DFT results

With r2SCAN, we obtain for HfZr₂Ti₃N₆ [Cm] (+1.5% biaxial strain in the (001) plane) an a of 16.39 Å, a cell parameter along the b axis of 3.173 Å, a c of 5.393 Å, a D_calc of 7.410 g/cm3, an average nearest-neighbour interatomic distance of 2.169 Å and a min. N–1NN distance of 2.087 Å.
With PBEsol, we obtain for nickel disilicide [Fm-3m] an a of 5.390 Å, a D_calc of 4.872 g/cm3 and an average nearest-neighbour interatomic distance of 2.334 Å. Experimentally, NiSi2 (Fm-3m) has a = 5.406 Å (cubic) and a density of 4.83 g/cm³ (cubic, 298 K).
With PBEsol, we obtain for Ga2AlPAs2 [C2] (+0.75% biaxial strain in the (001) plane) an a of 5.637 Å, a cell parameter along the b axis of 16.89 Å, a c of 5.553 Å, a D_calc of 4.361 g/cm3, an average nearest-neighbour interatomic distance of 2.402 Å and a min. As–1NN distance of 2.448 Å.
With PBE, we obtain for TaNb₃C₄ [P-6m2] (+2.4% biaxial strain in the (0001) plane) an a of 3.795 Å, a c of 8.803 Å, a D_calc of 7.678 g/cm3, an average nearest-neighbour interatomic distance of 2.191 Å, a min. Ta–1NN distance of 2.191 Å and a longest Ta–neighbour distance in the first coordination sphere of 2.192 Å.
With PBE, we obtain for Al₅GaP₆ [P31m] (+1.6% biaxial strain in the (0001) plane) an a of 6.840 Å, a c of 6.340 Å, a D_calc of 2.524 g/cm3, an average nearest-neighbour interatomic distance of 2.396 Å, a min. P–1NN distance of 2.395 Å and a longest P–neighbour distance in the first coordination sphere of 2.414 Å.
With PBE, we obtain for a sheet of HfZrSe₂Te₂ an a of 3.870 Å, a cell parameter along the b axis of 6.706 Å, an average nearest-neighbour interatomic distance of 2.758 Å, a vertical height h between the lowest and highest atoms of 3.697 Å, a min. Se–1NN distance of 2.683 Å and a longest Se–neighbour distance in the first coordination sphere of 2.710 Å.
Calculations on Sr₄AuInN₂ [Amm2] (+1.2% uniaxial strain along [100]) with PBEsol yield an a of 5.292 Å, a cell parameter along the b axis of 3.713 Å, a c of 19.76 Å, a D_calc of 5.905 g/cm3, an average nearest-neighbour interatomic distance of 2.631 Å and a min. In–1NN distance of 2.898 Å.
With rev-vdW-DF2, we obtain for nickel phosphorus trisulfide [C2/m] an a of 5.785 Å, a cell parameter along the b axis of 10.02 Å, a c of 6.533 Å, a D_calc of 3.407 g/cm3, an average nearest-neighbour interatomic distance of 2.124 Å and a conventional unit-cell parameter β of 107.0 deg. As measured, it has a = 5.816, b = 10.074, c = 6.621 Å (monoclinic layered, single crystal, 293 K, single-crystal XRD, on the paper's own axes).
With PBE, we obtain for Tm₉V₄Ru [P6₃/mmc] an a of 8.994 Å and a c of 9.584 Å.
With PBEsol, we obtain for V₂InC [P6₃/mmc] (+3% uniaxial strain along [1-100]) an a of 3.051 Å, a c of 13.33 Å, a D_calc of 7.197 g/cm3, an average nearest-neighbour interatomic distance of 2.235 Å, a min. V–1NN distance of 2.019 Å and a longest V–neighbour distance in the first coordination sphere of 2.050 Å.
Calculations on Mg₂AsI [R3m] with PBEsol yield an a of 4.420 Å, a c of 22.14 Å, a D_calc of 3.331 g/cm3, an average nearest-neighbour interatomic distance of 2.609 Å, a min. I–1NN distance of 2.941 Å and a longest I–neighbour distance in the first coordination sphere of 3.305 Å.
With PBE, we obtain for a sheet of HfTaSe₄ an a of 3.620 Å, a cell parameter along the b axis of 6.287 Å, an average nearest-neighbour interatomic distance of 2.630 Å, a vertical height h between the lowest and highest atoms of 3.263 Å, a min. Se–1NN distance of 2.618 Å and a longest Se–neighbour distance in the first coordination sphere of 2.676 Å.
With rev-vdW-DF2, we obtain for MgGeTe₃ [Pm] (-2.4% biaxial strain in the (001) plane) an a of 9.763 Å, a cell parameter along the b axis of 4.223 Å, a c of 14.17 Å, a D_calc of 5.454 g/cm3, an average nearest-neighbour interatomic distance of 2.825 Å and a min. Te–1NN distance of 2.787 Å.
With LDA, we obtain for AgSnF₆ [P-1] (-1.5% biaxial strain in the (001) plane) an a of 4.815 Å, a cell parameter along the b axis of 4.935 Å, a c of 5.624 Å, a D_calc of 5.373 g/cm3, an average nearest-neighbour interatomic distance of 1.985 Å and a min. Ag–1NN distance of 2.075 Å. As measured, AgSnF6 (P-1) has a = 5.204, b = 5.253, c = 5.632 Å (powder, on the paper's own axes).
With PBEsol, we obtain for SnCO4 [Cc] (+1% biaxial strain in the (001) plane) an a of 8.044 Å, a cell parameter along the b axis of 4.953 Å, a c of 7.683 Å, a D_calc of 4.453 g/cm3, an average nearest-neighbour interatomic distance of 1.486 Å and a min. C–1NN distance of 1.369 Å.
With LDA, we obtain for Au₂PbSnO₄ [P-3m1] (remark: doubtful) an a of 3.449 Å, a c of 12.49 Å and an average nearest-neighbour interatomic distance of 2.079 Å.